{"compound": "tetragonal silver thiogallate", "system": "(110) face, 6.0 Å thick film", "method": "DFT (PBEsol)", "valence band maximum below the vacuum level [eV]": 6.0}
{"compound": "Si5CGe4", "space_group": "R3m", "system": "(11-20) face, 7.5 Å thick film", "method": "DFT (r2SCAN)", "workfunction [eV]": 5.0}
{"compound": "GaAl2PAs2", "space_group": "P3m1", "system": "(11-20) face, 4.0 Å thick film", "method": "PBE0@PBE", "electron affinity [eV]": 3.1}
{"compound": "YInN2", "space_group": "I41/amd", "system": "(001) surface, 9.4 Å film", "method": "DFT (PBE)", "average nearest-neighbour interatomic distance [Å]": 2.308, "film thickness t from the outermost nuclear positions [Å]": 7.083, "shortest nearest-neighbor distance [Å]": 2.272}
{"compound": "potassium tetrafluoroaurate", "space_group": "I4/mcm", "system": "Se at the F position, 1-in-16 replacement", "method": "revPBE", "net μ_spin per cell [Bohr magnetons]": 1, "max. atomic spin moment ms [Bohr magnetons]": 0.775}
{"compound": "PtPd", "space_group": "C2/m", "system": "(100) face, 9.1 Å thick film", "method": "DFT (PBEsol)", "remark": "doubtful: it includes the strain energy of another functional's geometry", "surface energy γ [J/m²]": 1.9}
{"compound": "VRu2Fe", "space_group": "Fm-3m", "system": "Ta at the vanadium position, doped with 25% tantalum", "method": "DFT (PBEsol)", "N(E) within ~0.4 eV of EF [states/eV per atom]": 0.922, "spin polarization near the Fermi level [%]": -16.58, "net μ_spin per cell [Bohr magnetons]": 17.08, "max. atomic spin moment ms [Bohr magnetons]": 2.986}
{"compound": "Pb2SSe", "space_group": "R-3m", "system": "(11-20) surface, 4.3 Å film", "method": "PET-OMat-S (machine-learned potential)", "surface energy γ [J/m²]": 0.2}
{"compound": "Zn5CdS6", "space_group": "P31m", "method": "DFT (PBE)", "mean atomic volume [Å³/atom]": 21}
{"compound": "low quartz (silicon dioxide)", "method": "rigid-ion Morse (force field)", "mean atomic volume [Å³/atom]": 13, "experimental value": "volume = 12.57 Å³/atom (diffraction)"}
{"compound": "beryllium", "space_group": "P63/mmc", "method": "DFT (PBE)", "ρ0λ along c [10⁻¹⁶ Ω m²]": 25.60}
{"compound": "CuPt-ordered InGaAs2", "space_group": "R3m", "system": "Pb at the In position, 1-in-7 replacement", "method": "DFT (PBEsol)", "remark": "doubtful", "ΔE_sub [eV]": 1.0}
{"compound": "BaZrTe6", "space_group": "Amm2", "method": "DFT (r2SCAN)", "N(E) within ~0.4 eV of EF [states/eV per atom]": 0.349}
{"compound": "VSiC2", "space_group": "P3m1", "system": "(11-20) face, 7.8 Å thick film", "method": "PET-MAD-S 1.6 (machine-learned potential)", "surface energy γ [J/m²]": 2.4}
{"compound": "gallium(III) arsenide", "system": "(110) face, 4.1 Å thick film", "method": "DFT (r2SCAN)", "valence band maximum below the vacuum level [eV]": 5.5, "experimental value": "ionisation energy = 5.47 eV ((110) face)"}
{"compound": "In5P3As2", "space_group": "Cm", "system": "neutral In vacancy (site 3 of 5), 30-atom cell", "method": "hybrid DFT (HSE06)", "remark": "doubtful: the step to a band edge, which was taken from another method's bands, may not hold here", "calculated energy gap between occupied and unoccupied states [eV]": 0.000}
{"compound": "titanium monoselenide", "space_group": "P63/mmc", "system": "neutral B interstitial defect, periodic cell with 36 atoms", "method": "DFT (r2SCAN)", "N(E) within ~0.4 eV of EF [states/eV per atom]": 0.592}
{"compound": "cristobalite-type aluminium phosphate", "space_group": "I-4", "system": "(100) face, 5.1 Å thick film", "method": "PBE0@PBE", "electron affinity [eV]": 1.9}
{"compound": "Mg5ZnAl4N8", "space_group": "P1", "method": "DFT (r2SCAN)", "calculated density [g/cm^3]": 3.408, "average nearest-neighbour interatomic distance [Å]": 1.946, "a [Å]": 5.490, "b [Å]": 6.258, "unit cell dimension c [Å]": 6.261, "mean interatomic distance between magnesium and its 6 nearest neighbouring atoms [Å]": 2.304}
{"compound": "Al3GaO6", "space_group": "Cm", "system": "neutral O vacancy (site 2 of 6), periodic cell with 30 atoms", "method": "DFT (r2SCAN)", "average nearest-neighbor outward relaxation at the defect site [Å]": -0.128, "maximum host-atom displacement [Å]": 0.181}
{"compound": "Ti2VMoN2", "space_group": "Imm2", "system": "(100) face, 8.0 Å thick film", "method": "DFT (r2SCAN)", "workfunction [eV]": 3.5}
{"compound": "Zn2CdSb2P4", "space_group": "P-42m", "system": "Ga substituting for Cd, 1 in 4", "method": "DFT (PBE)", "ΔE_sub [eV]": 0.0}
{"compound": "CoNiF4", "space_group": "Cmmm", "system": "(010) face, 6.7 Å thick film", "method": "DFT (PBE)", "workfunction [eV]": 6.0}
{"compound": "In3GaP4", "space_group": "P3m1", "system": "neutral P vacancy (site 3 of 8), supercell size: 48 atoms, reference: pure elements", "method": "DFT (LDA)", "remark": "doubtful: it includes the strain energy of another functional's geometry", "formation energy E_f [eV]": 3.3}